According to r²SCAN, In3NPAs (space group P3m1) has a density of states within about 0.2 eV of the Fermi level of 0.099 states/eV per atom.

At the MS1 level, Ti3S (space group R-3c) shows a density of states within about 0.2 eV of the Fermi level of 0.938 states/eV per atom.

At the PBEsol level, Ta3Mo (space group P2/m) shows a density of states within about 0.2 eV of the Fermi level of 1.027 states/eV per atom, a mean Fermi velocity of 4.684 10⁵ m/s, a Drude plasma energy (mean over directions) of 7.256 eV and a resistivity times mean free path, ρλ (mean over directions) of 5.849 10⁻¹⁶ Ω m².

According to LDA, AlNiP (space group P63/mmc) (cell parameters taken from MgNiP) has a density of states within about 0.2 eV of the Fermi level of 0.522 states/eV per atom and a largest spin moment on one atom of 0.000 μB.

According to TPSS, Ti4WCu3 (space group P4/mmm) (on the lattice of Ti4WZn3) has a density of states within about 0.2 eV of the Fermi level of 0.917 states/eV per atom, a spin polarisation near the Fermi level of -1.86 % and a largest spin moment on one atom of 0.707 μB.

According to rSCAN, Mo4Al3 (space group I4/mmm) has a density of states within about 0.2 eV of the Fermi level of 0.573 states/eV per atom.

According to TM, In3Zn (space group Pm-3m) (remark: doubtful) has a density of states within about 0.2 eV of the Fermi level of 0.385 states/eV per atom and a mean Fermi velocity of 15.15 10⁵ m/s.

According to TM, FeCo2NiN (space group P4/mmm) (on the lattice of FeCo2PdN) has a density of states within about 0.2 eV of the Fermi level of 0.725 states/eV per atom, a spin polarisation near the Fermi level of -66.68 % and a largest spin moment on one atom of 2.683 μB.

According to r²SCAN, MgHf2B6 (space group P6/mmm) has a density of states within about 0.2 eV of the Fermi level of 0.154 states/eV per atom.

According to HSE06, Mo (space group R-3m) has a density of states within about 0.2 eV of the Fermi level of 0.956 states/eV per atom and a mean Fermi velocity of 5.499 10⁵ m/s.

According to HSE06, YZrSnC (space group P-6m2) (cell parameters taken from ScZrSnC) has a density of states within about 0.2 eV of the Fermi level of 0.252 states/eV per atom.

At the HSE06 level, L21 MnCo2Sn (applied [110]–[001] shear of +3.38%) shows a density of states within about 0.2 eV of the Fermi level of 0.567 states/eV per atom, a spin polarisation near the Fermi level of -60.60 % and a largest spin moment on one atom of 4.086 μB. In the lab, unstrained MnCo2Sn (L2_1, Fm-3m) shows an ordered moment of 3.6 μB (for Mn).

According to r²SCAN, Ti2PtNiCu2Al2 (space group P-4m2) (remark: doubtful: the average over energy may be far from the value at the Fermi level itself, and can even change the other way) has a density of states within about 0.2 eV of the Fermi level of 0.434 states/eV per atom.

At the HSE06 level, TiMo2Si2C5 (space group R3m) ((0001) in-plane biaxial strain of +2%) shows a density of states within about 0.2 eV of the Fermi level of 0.318 states/eV per atom, an energy relative to the unstrained cell of 11.49 meV/atom and a mean in-plane stress, positive in tension of 7.730 GPa.

At the HSE06 level, CaRhSn5 (space group P4/mmm) shows a density of states within about 0.2 eV of the Fermi level of 0.324 states/eV per atom, a shear modulus (Hill average) of 29.42 GPa, a Young's modulus (Hill average) of 76.96 GPa, an elastic constant C11 of 103.5 GPa, an elastic constant C12 of 56.16 GPa and an elastic constant C13 of 45.63 GPa.

At the r²SCAN level, Pd5GaP (space group P4/mmm) shows a density of states within about 0.2 eV of the Fermi level of 0.120 states/eV per atom.

At the r²SCAN+SOC level, Ti5Rh4Al (space group P4/mmm) shows a density of states within about 0.2 eV of the Fermi level of 1.076 states/eV per atom.

At the r²SCAN-L level, TiTaS3Se (space group P3m1) shows a density of states within about 0.2 eV of the Fermi level of 0.423 states/eV per atom.

According to r²SCAN, VWCN (space group Pm) (cell parameters taken from TaWCN) has a density of states within about 0.2 eV of the Fermi level of 0.113 states/eV per atom.

At the r²SCAN level, BaMn2Sb2 (space group I4/mmm) (remark: not the ground state; doubtful: it relaxed to a cell whose proportions differ from the given one's by over 8%) shows a density of states within about 0.2 eV of the Fermi level of 0.565 states/eV per atom, a spin polarisation near the Fermi level of -41.55 % and a largest spin moment on one atom of 4.422 μB. Measurements on it find an ordered moment of 3.83 μB (tetragonal ThCr2Si2-type, single crystal, for Mn, 6 K, single-crystal neutron diffraction).

According to PBEsol, TaRu3 (space group P63/mmc) has a density of states within about 0.2 eV of the Fermi level of 1.222 states/eV per atom.

At the LDA level, TiRh5 (space group Cmmm) shows a density of states within about 0.2 eV of the Fermi level of 1.042 states/eV per atom.

According to r²SCAN+D3(BJ)-ATM, MgScGa (space group P63/mmc) has a density of states within about 0.2 eV of the Fermi level of 0.201 states/eV per atom.

According to OFR2, CuHf2As3 (space group P-4m2) (cell parameters taken from CuHf2Sb3) has a density of states within about 0.2 eV of the Fermi level of 0.416 states/eV per atom.

According to LDA, NbMoAg2Al4 (space group P-4m2) has a density of states within about 0.2 eV of the Fermi level of 0.601 states/eV per atom.

According to PBEsol+SOC, Gd3YO (space group Pm-3m) (at 0.5 GPa) has a density of states within about 0.2 eV of the Fermi level of 1.169 states/eV per atom, a largest spin moment on one atom of 6.818 μB and a largest orbital moment on one atom, in size of 0.059 μB.

According to vdW-DF3-opt1, Y2FeZnC (space group P4/mmm) (+3.6% uniaxial strain parallel to [110]) has a density of states within about 0.2 eV of the Fermi level of 0.435 states/eV per atom, an energy relative to the unstrained cell of 7.124 meV/atom and a uniaxial stress, positive in tension of 3.870 GPa.

At the v2-sregTM level, HgGaSSe (space group R3m) shows a density of states within about 0.2 eV of the Fermi level of 0.578 states/eV per atom.

According to r²SCAN+rVV10, NiPtAl2 (space group I-4m2) (on the lattice of NiCuAl2) has a density of states within about 0.2 eV of the Fermi level of 0.230 states/eV per atom, a mean Fermi velocity of 8.109 10⁵ m/s and a largest spin moment on one atom of 0.000 μB.

At the PBEsol level, LaAg3Al2 (space group P6/mmm) shows a density of states within about 0.2 eV of the Fermi level of 0.533 states/eV per atom, a Drude plasma energy (mean over directions) of 4.249 eV, a Drude plasma energy (in the basal plane) of 3.869 eV, a Drude plasma energy (along c) of 4.922 eV, a resistivity times mean free path, ρλ (mean over directions) of 14.51 10⁻¹⁶ Ω m² and a resistivity times mean free path, ρλ (in the basal plane) of 16.72 10⁻¹⁶ Ω m².

According to SOGGA11, Ag2ZnIn (space group I-4m2) has a density of states within about 0.2 eV of the Fermi level of 0.338 states/eV per atom and a mean Fermi velocity of 9.241 10⁵ m/s.

At the HSE06 level, Au2CuAl (space group P4/mmm) shows a density of states within about 0.2 eV of the Fermi level of 0.204 states/eV per atom and a mean Fermi velocity of 13.79 10⁵ m/s.